compound, space group, case, method, atomic volume [Å^3/atom], observed
NbTiC2, Pmmn, -, PET-OMAD-S (machine-learned potential), 10.5, -
Ag2 Br4 Pb1, "C2/m, no. 12", -, MACE-MPA-0 (machine-learned potential), 35.2, -
Br1 Cl2 O1 Sb1, "C2/m, no. 12", -, rVV10, 24.1, -
C4 Mo7 Nb1, "P3m1, no. 156", -, SG4, 12.4, -
C1 Hf3 N2 Ti6, "C2/m, no. 12", -, r2SCAN+D3(BJ)-ATM+SOC, 14.9, -
Be1 Pb1 Sb2, "I-42d, no. 122", biaxially strained by +2% in the (100) plane, r2SCAN+D3(BJ), 29.5, -
L12 PtPd3, Pm-3m, -, LDA, 14.3, -
C1 N1 Ti1 Zr1, "R3m, no. 160", -, OFR2, 11.1, -
Hf2 N1 Zr1, "Cmmm, no. 65", +1.2% uniaxial deformation along [010], r2SCAN, 17.8, -
Br4 Rb2 Zn1, "I4/mmm, no. 139", -, HSE06, 34.4, Br4 Rb2 Zn1 (Pna21): volume = 35.64 Å³/atom (diffraction)
Li1 Na1 S4 Ta2, "P-3m1, no. 164", -, PET-OMAD-S (machine-learned potential), 16.3, -
MnTiF6, Fm-3m, -1% uniaxial strain along [111], PBEsol+U, 15.5, -